r2SCAN+rVV10 gives Sr₂Mn₂OSe₂F₂ [I4/mmm, #139] a highest spin moment of any atom of 4.117 μ_B. r2SCAN gives a lead-for-aluminum substitution (Pb(Al)) in WAlO₄ [C2/m, #12] (1 of 6 replaced) (remark: doubtful: two programs disagree under PBEsol) a highest spin moment of any atom of 0.487 μ_B. PBEsol gives the Li₃UO₄ (1 0 0) surface [I4/mmm, #139] (4.4 Å thick film) a highest spin moment of any atom of 0.786 μ_B. SCAN+rVV10 gives a free-standing 2D crystal of vanadium diselenide [P6̄m2, #187] (4-layer-thick film) a highest spin moment of any atom of 1.148 μ_B. r2SCAN gives MgMnF₄ [P2₁/c, #14] a highest spin moment of any atom of 4.399 μ_B. HISS gives the KGdS₂ (112̄0) surface [R3̄m, #166] (8.1 Å thick film) a highest spin moment of any atom of 7.009 μ_B. PBEsol predicts that a copper-for-nickel substitution (Cu(Ni)) in β-nickel oxalate (1 of 4 replaced) (remark: not the ground state; doubtful) has a highest spin moment of any atom of 1.563 μ_B. LDA predicts that a neutral Sr vacancy in SrAg2SeTe [P3m1] (30-atom cell) has a highest spin moment of any atom of 0.000 μ_B. r2SCAN+rVV10 predicts that the Ca₂NiWO₆ (0 1 0) surface [P2₁/c, #14] (8.3 Å thick film) has a highest spin moment of any atom of 1.675 μ_B. mBEEF predicts that MnZn₃Te₄ [P4̄2m, #111] has a highest spin moment of any atom of 4.344 μ_B. r2SCAN predicts that Ba₂UMnS₂O₄ [I4/mmm, #139] has a highest spin moment of any atom of 4.452 μ_B. r2SCAN+rVV10+SOC gives a free-standing 2D crystal of CrSeI [Pmmn, #59] (1 ML) a highest spin moment of any atom of 3.150 μ_B and a maximum absolute local orbital moment of 0.020 μ_B. HSE06 predicts that Tm [Fm-3m] has a highest spin moment of any atom of 1.025 μ_B, a D(E) averaged from about 0.2 eV below to about 0.2 eV above EF of 0.398 states/eV per atom and a spin polarization around the Fermi energy of 13.60 %. Experiment gives Tm (hexagonal, P63/mmc) an ordered moment of 7 μB (for Tm, neutron diffraction). r2SCAN gives the Fe₄PtNi₃ (112̄0) surface [R3m, #160] (5.1 Å thick film) (remark: doubtful: the cells may differ in a second way, such as a distortion that only some of them made, so their differences needn't come from the stated change) a highest spin moment of any atom of 3.274 μ_B. LAK gives a germanium-for-boron substitution (Ge(B)) in Al₂BP₂As [I4̄m2, #119] (1 of 5 replaced) a highest spin moment of any atom of 0.139 μ_B. r2SCAN gives the LiEuO₂ (1 0 0) surface [Pnma, #62] (5.6 Å thick film) a highest spin moment of any atom of 6.016 μ_B. HSE06 gives the SrIrCoO₆ (112̄0) surface [P312, #149] (10.1 Å thick film) a highest spin moment of any atom of 2.063 μ_B. r2SCAN predicts that ScAg₂CoF₇ [Imma, #74] (remark: not the ground state) has a highest spin moment of any atom of 2.656 μ_B. r2SCAN+rVV10 predicts that the iron(II) niobate (0 1 0) surface [C2/m, #12] (7.5 Å thick film) has a highest spin moment of any atom of 3.506 μ_B. MS-B86bl gives the Cu₃O₂F₂ (0 1 0) surface [P2₁/c, #14] (12.0 Å thick film) a highest spin moment of any atom of 0.690 μ_B. HSE06 gives a sheet of MoVPt2Se8 [P2] (2 layers) a highest spin moment of any atom of 1.077 μ_B. r2SCAN gives LiFeW₂O₈ [C2/c, #15] (remark: not the ground state) a highest spin moment of any atom of 4.032 μ_B. In the lab, it shows an ordered moment of 4.2 μB (monoclinic wolframite-type double tungstate, for Fe, 5 K, neutron powder diffraction). PBEsol gives the vanadium(III) oxyfluoride (0 0 1) surface [Pnma, #62] (10.3 Å thick film) a highest spin moment of any atom of 1.634 μ_B. HSE06 predicts that the copper molybdate-III (0 1 0) surface [P1̄, #2] (14.5 Å thick film) (remark: not the ground state; doubtful: two programs disagree under PBEsol) has a highest spin moment of any atom of 0.781 μ_B.